Computed values

crystal & space group & case & theory & volume [A^3/atom] & experimental value \\
\hline
AgO & P42/mmc & -0.8% biaxial strain in the (001) plane & PBE & 15 & unstrained AgO (C2/c): volume = 13.33 Å³/atom (diffraction) \\
Hf2GeSiO8 & I-4 & - & SevenNet-0 (machine-learned potential) & 10 & - \\
orthorhombic LaLuAl$_2$O$_6$ & Imm2 & -1% biaxial strain in the (100) plane & PBEsol & 10 & - \\
Fe5AgF12 & Cmmm & - & PBE+U & 13 & - \\
rhombohedral Li$_2$NbAsO$_6$ & R-3 & - & SevenNet-l3i5 (machine-learned potential) & 10 & - \\
orthorhombic ordered Ge$_{0.375}$Si$_{0.625}$ & Pmm2 & +1% biaxial strain in the (001) plane & PET-OMat-S (machine-learned potential) & 22 & - \\
rhombohedral SrNi$_2$HfO$_6$ & R-3c & - & PBE+U & 14 & - \\
monoclinic ordered Ge$_{1.5}$Si$_{1.5}$N$_4$ & C2 & - & PBE & 11 & - \\
rock-salt LaSe & - & - & PBE+D3 & 28 & volume = 27.82 Å³/atom (diffraction) \\
tetragonal Y$_2$O$_3$ & P4$_2$/nnm & - & SevenNet-l3i5 (machine-learned potential) & 15 & Y2O3 (Ia-3): volume = 15.07 Å³/atom (298 K, diffraction) \\
tetragonal Mo$_2$Ag$_2$Cu & I4mm & - & RPBE & 16 & - \\
V4InC3 & P63/mmc & - & PET-OMAD-S (machine-learned potential) & 11 & - \\
tetragonal Tl$_2$SbBi & P4/mmm & - & LDA & 29 & - \\
GeSi4 & R3m & -1% uniaxial strain along [0001] & Tersoff (force field) & 20 & - \\
cubic Tl$_2$TeCl$_6$ & Fm-3m & - & LDA & 25 & volume = 28.68 Å³/atom (diffraction) \\
Nb & - & - & r2SCAN & 18 & volume = 17.98 Å³/atom (diffraction) \\
trigonal MnWSb$_2$ & P-3m1 & - & PBE & 21 & - \\
fluorite-type GeO$_2$ & - & - & PBEsol & 9 & GeO2 (P42/mnm): volume = 9.23 Å³/atom (diffraction) \\
Li7TiO6 & R3 & - & PBEsol & 9 & - \\
hexagonal HfC & P6$_3$mc & - & PBE & 16 & - \\
monoclinic In$_3$GaP$_2$As$_2$ & Cm & +0.5% uniaxial strain along [010] & PBEsol & 25 & - \\
WPtS2Te2 & P-6m2 & - & r2SCAN+D3(BJ) & 22 & - \\
orthorhombic Al$_2$GaP$_3$ & Imm2 & - & PBEsol & 20 & - \\
HfNi2Si2 & I4/mmm & -1% uniaxial strain along [001] & RPBE & 14 & - \\
monoclinic ordered In$_{0.125}$Al$_{0.875}$N & Cm & -0.8% uniaxial strain along [100] & PET-OMat-S (machine-learned potential) & 11 & - \\
rhombohedral ordered Mg$_{0.6}$Zn$_{0.4}$O & R-3m & - & PBEsol & 9 & - \\
orthorhombic ZrNbTi$_2$Si$_4$ & Pmmm & at 2.5 GPa & PBEsol & 15 & - \\
GeSi7 & R3 & - & CHGNet 0.3.0 (machine-learned potential) & 19 & - \\
NaCl-type YbSe & - & +3% biaxial strain in the (001) plane & PET-OMat-S+D3(BJ) (machine-learned potential) & 23 & unstrained YbSe (Fm-3m): volume = 26.09 Å³/atom (diffraction) \\
rhombohedral Cd$_3$ZnSSe$_3$ & R3m & - & PET-OMat-S (machine-learned potential) & 27 & - \\
GdIrPt3As6 & C2/c & - & PBE+U & 20 & - \\
Li2NiVF7 & Imma & - & PBE+U & 12 & - \\